Simulation summary

Within HSE06, WY₂ (#139) is found to have a ΔHf of 0.62 eV per atom.
carbon dioxide (#60) was studied in HSE06+D3, where its mass density equals 1.541 g/cm^3, its average distance from each atom to its closest neighbor equals 1.162 angstrom, its unit cell dimension a equals 4.897 angstrom, its cell parameter along the b axis equals 6.466 angstrom, its c equals 5.989 angstrom and its smallest separation between any carbon atom and another atom equals 1.162 angstrom. Experiment gives CO2 (cubic, Pa-3) a density of 1.56 g/cm³ (194 K).
BiFeO₄ (#88) (at 1.5 GPa) was studied in PBEsol, where its electronic DOS in a window of about ±0.4 eV centered on the Fermi energy equals 0.421 states/eV per atom, its degree of spin polarisation around EF equals 53.08 % and its max. atomic spin moment ms equals 2.156 μB.
Within RPA@r2SCAN, In₂Zn (#225) is found to have a ΔHf of 0.05 eV per atom.
Within PET-OMat-S (machine-learned potential), Si₂Sn₃Y₂ (#12) is found to have a volume per atom of 23.6 Å³ per atom.
Within r2SCAN, Fe₂NiPb (#123) is found to have an electronic DOS in a window of about ±0.2 eV centered on the Fermi energy of 0.709 states/eV per atom, an avg. Fermi velocity vF of 3.921 10⁵ m/s, a degree of spin polarisation around EF of -46.33 %, a C11 of 165.2 GPa, a C12 of 143.3 GPa and a C13 of 91.44 GPa.
Within MACE-MPA-0 (machine-learned potential), CdHfMgO₄ (#74) is found to have a ΔHf of -2.72 eV per atom.
BiO₄Sc (#65) (biaxially strained by -0.5% in the (010) plane) was studied in HSE06, where its volume per atom equals 12.7 Å³ per atom.
GaInMgO₄ (#160) was studied in PBEsol, where its min. optical phonon freq. at Γ (imag. as negative) equals 98.00 cm⁻¹, its mean electronic dielectric constant ε∞ equals 4.014, its directionally averaged long-wavelength refractive index equals 2.003 and its linear birefringence (e-ray index minus o-ray index) equals -0.054.
Within HSE06+D3, C₆H₈As₂O₄S (#11) is found to have a volume per atom of 13.9 Å³ per atom.
CGeSiSn (#24) (uniaxially strained by +1% along [010]) was studied in r2SCAN (remark: doubtful), where its hole eff. mass (directional harmonic avg.) equals 0.236 mₑ.
pyrite-type platinum pernitride (biaxially strained by -1.5% in the (111) plane, cell otherwise fixed) was studied in N12, where its hole eff. mass (directional harmonic avg.) equals 0.281 mₑ, its E_strained − E_unstrained equals 10.30 meV atom⁻¹ and its avg. in-plane stress (+ = tension) equals -11.79 GPa.
ordered Mg₀.₅Hg₀.₂₅Cd₀.₂₅Te (#156) was studied in MACE-MPA-0 (machine-learned potential), where its C44 equals 10.69 GPa, its Poisson's ratio (Voigt–Reuss–Hill average) equals 0.334, its longitudinal wave velocity of the polycrystalline aggregate equals 3.160 km/s, its speed of sound (shear waves, polycrystal) equals 1.579 km/s and its θD from elastic constants equals 159.9 K.
Al₆Mn (#63) was studied in r2SCAN-L, where its electronic DOS in a window of about ±0.4 eV centered on the Fermi energy equals 0.337 states/eV per atom.
Within HSE06, ordered Cd₀.₈Hg₀.₂Se₀.₄Te₀.₆ (#160) (uniaxially strained by +3.6% along [112̄0]) is found to have a computed VBM–CBM gap of 0.64 eV.
Within r2SCAN, Cu₂HgS₃SeSi (#8) is found to have a volume per atom of 20.0 Å³ per atom.
calcium selenide (#194) was studied in PET-OMat-S (machine-learned potential), where its volume per atom equals 26.9 Å³ per atom.
Within PBEsol, CrRb₃Se₄ (#217) is found to have a net magnetic moment μ of 0.12 Bohr magnetons per atom.
HfMn₂Ni₉ (#123) (+1.5% [100] uniaxial strain, lateral dimensions fixed) was studied in r2SCAN, where its average distance from each atom to its closest neighbor equals 2.515 angstrom, its shortest Hf–neighbor distance in the first coordination shell equals 2.573 angstrom and its distance from Hf to its farthest first-shell neighbor equals 2.635 angstrom.
α′-CoFe (biaxially strained by +4.5% in the (110) plane) was studied in EAM (force field), where its volume per atom equals 12.0 Å³ per atom. In the lab, unstrained CoFe (Pm-3m) shows a volume of 11.66 Å³/atom (diffraction).
Co₂NbRu₂W (#44) was studied in PBEsol, where its ΔHf equals 0.03 eV per atom.
Within SCAN, La2Cu6In (P-3m1) is found to have an electronic DOS in a window of about ±0.2 eV centered on the Fermi energy of 0.501 states/eV per atom.
Within DD-r2SCANH, ordered Ga₀.₈Al₀.₂P (#119) (at 3 GPa) is found to have a computed direct gap Eg,dir of 2.291 eV and a median optical excitation energy of 5.596 eV.
Within MACE-MPA-0 (machine-learned potential), Ni3PdTe8 (C2/m) is found to have a B0 of 44 GPa.